Simulation summary

| Crystal | Symmetry | Case | Theory | Remark | Result | measured |
|---|---|---|---|---|---|---|
| ordered Mg0.6Hg0.4Se | I-4m2, #119 | (001) biaxial strain, ε_∥ = +1.5%, ε_⊥ = 0 | HSE06 | - | theoretical band gap 1.38 eV | - |
| Re2MoTe6 | C2/m | at 4 GPa | rev-vdW-DF2 | - | D(E) averaged from about 0.2 eV below to about 0.2 eV above E_F 0.496 states/eV per atom | - |
| AgS2Y | R3m, #160 | - | PBEsol | - | CBM effective mass 0.60 m₀ | - |
| bromine | Cmce, #64 | - | rVV10 | doubtful | direction-averaged hole mass m_h (harmonic mean) 2.081 m₀ | - |
| CCa2O4 | Pnma, #62 | using the Ca2SiO4 cell parameters | r²SCAN | - | CBM effective mass 0.69 m₀ | - |
| Au6InSb | Pmm2, #25 | - | LDA | doubtful: it includes the strain energy of another functional's geometry | formation enthalpy -0.03 eV per atom | - |
| Au2Ga2Pb | P63/mmc, #194 | - | PBEsol | - | formation enthalpy -0.17 eV per atom | - |
| strontium orthostannate | P21/c, #14 | uniaxial strain ε = +0.8% along [010] | mBEEF | - | theoretical lowest direct band-gap energy E_dir 3.082 eV | unstrained Sr2SnO4 (Cmce): optical gap 4.6 eV (roughly, at an unstated temperature, by optical absorption) |